Ba2Cu [I4/mmm, no. 139], fixed Ba2Ag cell by r²SCAN -> avg. NN distance r_NN 3.471 angstrom, mean bond length between the Cu site and its 8 nearest neighbours 3.471 angstrom
Ti2Ru3AgAl2 [P4/mmm] by PET-OMAD-S (machine-learned potential) -> elastic constant C44 84.22 GPa, Poisson's ratio from the Hill-averaged bulk and shear moduli 0.276, polycrystalline longitudinal elastic wave velocity v_l 6.024 km s⁻¹, polycrystalline transverse sound velocity 3.352 km s⁻¹, Θ_D (elastic) 458.7 K
ordered Cd0.4Hg0.2Zn0.4Te [R3m, no. 160] by PET-OMAD-S+D3(BJ) (machine-learned potential) -> lowest ω_opt(Γ) (< 0 if imaginary) 17.07 cm^-1
Li2SiSe3 [Imm2, no. 44] by r2SCAN-L -> average electron effective mass 0.43 m_e
FrOsF6 [R-3, no. 148] by r²SCAN -> average volume per atom 18.7 Å³ per atom
Ti2MoGa [P4/mmm, no. 123] by GGA-PBEsol -> average volume per atom 15.3 Å³ per atom
tetradymite-type Sb2SeTe2, strained +2.25% in shear between [1-100] and [0001] by GW (G0W0@HSE06) -> calculated E_gap 0.37 eV; vs experiment: unstrained Sb2SeTe2 (R-3m): band gap = 0.34 eV (296 K, optical transmission)
Zr3Ti3Ge2Sb [P-62m, no. 189] by MACE-MPA-0 (machine-learned potential) -> bulk modulus 138 GPa
NaMg4As3 [R-3m] by HSE (remark: doubtful: it includes the strain energy of another functional's geometry) -> formation enthalpy -0.73 eV/atom
Ca2HfTaSb4 [P2/m, no. 10] by HSEsol -> calculated E_gap 0.00 eV
Sc2C (discandium carbide) [Pnnm, no. 58] by LDA -> electronic DOS in a window of about ±0.2 eV centered on the Fermi energy 1.095 states/eV per atom, total energy with respect to the R-3m structure 71.24 meV atom⁻¹
BeCu2SnSeS3 [P1, no. 1], P = 5 GPa by HSE (remark: without LO-TO splitting) -> maximum zone-center phonon frequency (no LO-TO splitting) 569 cm^-1
HfScZn2 [Fm-3m, no. 225] by LDA -> calculated E_gap 0.00 eV
K2HfH6 [P-62m], +0.5% biaxial strain in the (0001) plane by rSCAN -> average volume per atom 12.4 Å³ per atom
Pt2Cu [I4/mmm] by WC+SOC -> electronic DOS in a window of about ±0.2 eV centered on the Fermi energy 1.002 states/eV per atom, mean carrier speed at the Fermi energy 3.515 10⁵ m/s
AgCu5 [P4/mmm, no. 123] by r²SCAN -> ρ_ph(300 K) in the ab plane 2.197 uOhm cm, c-axis electron-phonon resistivity at 300 K 2.319 uOhm cm, dimensionless electron–phonon coupling λ_el-ph 0.151, electronic mean free path ℓ at 300 K 34.27 nm
ordered Hg0.4Zn0.6S [R3m, no. 160] by GGA-PBEsol (remark: without LO-TO splitting) -> maximum zone-center phonon frequency (no LO-TO splitting) 334 cm^-1
MgAu2Al [P4/mmm, no. 123] by r²SCAN (remark: without LO-TO splitting) -> maximum zone-center phonon frequency (no LO-TO splitting) 267 cm^-1
Re2MoS3Se2Te [Cm, no. 8] by rVV10 -> G_Hill 26.47 GPa, VRH-averaged elastic modulus E 66.95 GPa, largest normal-mode wavenumber at the simulation cell's Brillouin-zone center 390.6 cm^-1, Poisson's ratio from the Hill-averaged bulk and shear moduli 0.265
Hf2N2Se [P63/mmc, no. 194] by TASK -> average electron effective mass 0.42 m_e
ordered In0.8Ga0.2As0.6Sb0.4 [R3m, no. 160], P = 6 GPa by r²SCAN -> average volume per atom 27.3 Å³ per atom
BaTe3 (barium tritelluride) [C2/m, no. 12] by HSE -> formation enthalpy -0.96 eV/atom
fluorite-type lutetium dihydride, strained +3% in shear between [001] and [110] by GGA-PBEsol -> bulk resistivity at room temperature 11.6 uOhm cm; vs experiment: unstrained LuH2 (cubic fluorite, Fm-3m): resistivity = 9.3 μΩ cm (295 K, four-probe resistivity)
HgInGaTe4 [I-4, no. 82] by HSE -> calculated min. direct gap 1.379 eV, hole effective mass m_h* harmonically averaged over directions 0.230 m_e